First-principles data

1. CoIrPt4Al8 (C2/m), -2.4% biaxial strain in the (010) plane: PBEsol+DMFT largest lasting moment of a d shell in the paramagnet 0.096 μB, largest instantaneous moment of a d shell 1.342 μB, mass enhancement of the quasiparticles 1.085
2. tetragonal GeYZr (P4/nmm, tetragonal): DFT (PBEsol) bulk modulus 89 GPa
3. beta-C2CuRb: HSE06 hybrid DFT volume 25.9 Å³ per atom; vs experiment: volume = 24.47 Å³/atom (diffraction)
4. monoclinic F2O6ScSe2Y (Pm, monoclinic), -0.8% (010) biaxial strain: r2SCAN meta-GGA longest distance from Y to its first shell of neighbours 2.344 Å, strain normal to the (010) plane 0.243 %